DFT results

| compound | symmetry | lab value | functional | result |
|---|---|---|---|---|
| RbCu2VS4 | Ama2 | a = 7.382, b = 18.187, c = 5.413 Å (293 K, diffraction, on the paper's own axes) | PBE+D3 | a 7.263 angstrom; cell parameter along the b axis 17.996 angstrom; lattice constant c 5.354 angstrom |
| rocksalt SrO | - | a = 5.16 Å (powder, X-ray diffraction) | revTPSS | a 5.169 angstrom |
| orthorhombic CaTa2O6 | - | a = 11.068, b = 7.505, c = 5.378 Å (diffraction, on the paper's own axes) | r2SCAN+D4 | a 11.073 angstrom; cell parameter along the b axis 7.491 angstrom; lattice constant c 5.347 angstrom |
| montebrasite (LiAl(PO4)(OH)) | - | a = 5.18, b = 7.15, c = 5.04 Å (triclinic montebrasite, structure determination from earlier work, on the paper's own axes) | PBEsol | a 5.028 angstrom; cell parameter along the b axis 5.213 angstrom; lattice constant c 7.033 angstrom; unit-cell parameter α 106.39 deg; lattice angle β 109.06 deg; lattice angle γ 98.31 deg |
| pyrite-type RhSe2 | - | a = 6.002 Å (pyrite, 66.7 at.% Se, X-ray powder diffraction) | rev-vdW-DF2 | a 6.057 angstrom |
| B2 TiCo | Pm-3m | a = 2.986 Å (CsCl type) | LDA | a 2.901 angstrom |
| AuI | P42/ncm | a = 4.35, c = 13.73 Å (tetragonal, powder) | r2SCAN+rVV10 | a 4.249 angstrom; lattice constant c 14.137 angstrom |
| alpha-LiIO3 | - | a = 5.48, c = 5.17 Å (E2_3) | r2SCAN+rVV10 | a 5.436 angstrom; lattice constant c 5.050 angstrom |
| HoMnO3 | P63cm | a = 6.141, c = 11.412 Å (hexagonal) | rev-vdW-DF2 | a 6.072 angstrom; lattice constant c 11.463 angstrom |
| DyCuGe | P63mc | a = 4.231, c = 7.179 Å (polycrystal, 300 K, powder XRD) | revPBE | a 4.279 angstrom; lattice constant c 7.387 angstrom |
| rock-salt NbC | Fm-3m | a = 4.44 Å (NaCl type) | HSEsol | a 4.432 angstrom |
| tetragonal MgH2 | - | a = 4.518, c = 3.021 Å (rutile, powder, synchrotron XRD) | r2SCAN+D4 | a 4.464 angstrom; lattice constant c 2.990 angstrom |